Simulation summary

Within DFT-PBEsol, Sc2MoN2O2 in P-6m2 is found to have a cell length a of 3.222 Å, a c-axis lattice parameter of 9.276 Å, a crystal density of 4.897 g cm⁻³ and an avg. NN distance r<sub>NN</sub> of 2.087 Å.

Within GW (G0W0 from PBE), α-tin selenide in Pnma (-2.4% biaxial strain in the (100) plane) is found to have a calculated minimum direct energy gap of 0.722 eV. When unstrained SnSe (Pnma) is measured, the smallest direct gap is 1.3 eV (bulk).

Ga<sub>3</sub>In<sub>3</sub>As<sub>5</sub>Sb in Cm (+0.75% uniaxial strain along [010]) was studied in GFN1-xTB (tight binding), where its strain energy per atom equals 0.210 meV/atom and its uniaxial stress (tension positive) equals 0.363 GPa.

Within DFT (LDA), MoW<sub>2</sub>NbS<sub>8</sub> in P3m1 (-0.5% biaxial strain in the (0001) plane) is found to have a density of states N(E) averaged over approximately E<sub>F</sub> ± 0.4 eV of 0.198 states/eV per atom.

Within DFT-PBE, ordered ZnSe<sub>0.5</sub>Te<sub>0.5</sub> in R3m (-3% biaxial strain in the (0001) plane) (remark: without LO-TO splitting) is found to have a highest Γ-point phonon frequency of 207 cm⁻¹.

Ga3AlO6 in Cm (-2.25% biaxial strain in the (010) plane) was studied in HSE06@PBE, where its calculated band gap equals 4.80 eV. As measured, Al0.5Ga1.5O3 (alloy, monoclinic beta, C2/m) has a band gap of 5.15 eV (film, XPS energy loss onset).

Within MACE-MPA-0 (machine-learned potential), ScYAs<sub>2</sub> in P4/mmm is found to have a volume per atom of 23.0 Å^3/atom.

Within DFT (LDA), ordered TiS<sub>1.5</sub>Se<sub>0.5</sub> in P3m1 is found to have a volume per atom of 18.5 Å^3/atom.